Comparing methods with experiment: C44

### YCu (Pm-3m)
| source | value | notes |
|---|---|---|
| r²SCAN | 37.05 GPa | calculated |
| PBE | 36.5 GPa | calculated |
| PBEsol | 40.28 GPa | calculated |
| lab | 32.3 GPa | 300 K, experiment quoted from Morris et al. 2004 |
| lab | 31.9 GPa | - |

### YAG (Y3Al5O12) (Ia-3d)
| source | value | notes |
|---|---|---|
| PBE0 | 115 GPa | calculated |
| LDA | 112 GPa | calculated |
| r²SCAN | 115 GPa | calculated |
| lab | 113.7 GPa | cubic, single crystal, 298 K |
| lab | 115 GPa | ultrasonic velocities |
| lab | 115.1 GPa | 295 K |

### Au (Fm-3m)
| source | value | notes |
|---|---|---|
| HSEsol | 41.3 GPa | calculated |
| LDA | 38.36 GPa | calculated |
| PBE | 27.47 GPa | calculated |
| lab | 42 GPa | fcc |

### Gd3Ga5O12 (Ia-3d)
| source | value | notes |
|---|---|---|
| PBE | 80 GPa | calculated |
| PBEsol | 83.1 GPa | calculated |
| LDA | 87.3 GPa | calculated |
| lab | 90.4 GPa | garnet |
| lab | 90.3 GPa | garnet, single crystal, 293 K, sample labelled [110] |
| lab | 90.42 GPa | garnet, single crystal |

### sodium beta-alumina (NaAl11O17)
| source | value | notes |
|---|---|---|
| HSE06 | 41.7 GPa | calculated |
| PBE0 | 41.6 GPa | calculated |
| optB88-vdW | 37.5 GPa | calculated |
| lab | 50 GPa | beta alumina, single crystal, inelastic neutron scattering |

### CsCl-type LaAg
| source | value | notes |
|---|---|---|
| r²SCAN | 22.2 GPa | calculated |
| LDA | 24.4 GPa | calculated |
| HSE06 | 24.5 GPa | calculated |
| lab | 20.9 GPa | 270 K, elastic constant measurement |

### bcc Mo
| source | value | notes |
|---|---|---|
| HSE06 | 119.9 GPa | calculated |
| PBE | 101.1 GPa | calculated |
| LDA | 108.1 GPa | calculated |
| lab | 110 GPa | bcc |

### Cs2AgBiCl6 double perovskite (Fm-3m)
| source | value | notes |
|---|---|---|
| PBE0 | 7.8 GPa | calculated |
| HSE06 | 7.8 GPa | calculated |
| PBEsol | 8.08 GPa | calculated |
| lab | 8.55 GPa | single crystal, 293 K, Brillouin light scattering |

### alpha-TeO2
| source | value | notes |
|---|---|---|
| MACE-MPA-0 (machine-learned potential) | 29.68 GPa | calculated |
| PBEsol | 30.65 GPa | calculated |
| r²SCAN | 26.6 GPa | calculated |
| lab | 26.5 GPa | tetragonal, single crystal, 298 K |
| lab | 26.68 GPa | tetragonal, single crystal, 298 K |
| lab | 26.7 GPa | paratellurite |

### 4H-SiC (P63mc)
| source | value | notes |
|---|---|---|
| HSE06 | 172.3 GPa | calculated |
| r²SCAN | 172 GPa | calculated |
| PET-OMat-S (machine-learned potential) | 156.1 GPa | calculated |
| lab | 163 GPa | 4H, 300 K |
| lab | 169 GPa | hexagonal (4H, 6H), single crystal, one value given for both 4H and 6H |

### NaBrO3 (P213)
| source | value | notes |
|---|---|---|
| LDA | 20.4 GPa | calculated |
| PBEsol | 16.3 GPa | calculated |
| PBE | 14.3 GPa | calculated |
| lab | 15 GPa | cubic, single crystal, 298 K |

### wüstite (FeO)
| source | value | notes |
|---|---|---|
| LDA | 84.8 GPa | calculated |
| PBE | 35.37 GPa | calculated |
| PBEsol | 33.76 GPa | calculated |
| lab | 46 GPa | wüstite, single crystal |
| lab | 45.9 GPa | cubic, single crystal, nonstoichiometric wüstite, zero-pressure value of linear fit below 4.7 GPa, GHz ultrasonic interferometry |

### chalcopyrite CdGeAs2
| source | value | notes |
|---|---|---|
| PBEsol | 38.48 GPa | calculated |
| r²SCAN | 42.1 GPa | calculated |
| HSE06 | 43.5 GPa | calculated |
| lab | 43.2 GPa | single crystal |
| lab | 42.1 GPa | chalcopyrite, single crystal, 290 K, ultrasonic wave velocity |

### body-centered cubic K
| source | value | notes |
|---|---|---|
| r²SCAN | 2.65 GPa | calculated |
| LDA | 3.2 GPa | calculated |
| PBEsol | 2.89 GPa | calculated |
| lab | 1.9 GPa | cubic, single crystal, 298 K, adiabatic |
| lab | 1.88 GPa | bcc, single crystal, 295 K, adiabatic |

### rock-salt SrO (Fm-3m)
| source | value | notes |
|---|---|---|
| PBE0 | 57.4 GPa | calculated |
| PBE | 54.4 GPa | calculated |
| r²SCAN | 54.83 GPa | calculated |
| lab | 55.6 GPa | rocksalt |
| lab | 59 GPa | cubic, single crystal, 300 K |

### fully lithiated graphite (LiC6)
| source | value | notes |
|---|---|---|
| r²SCAN | 18.6 GPa | calculated |
| lab | 10 GPa | stage 1, phonon dispersion |
| lab | 17.3 GPa | stage 1, phonon dispersion |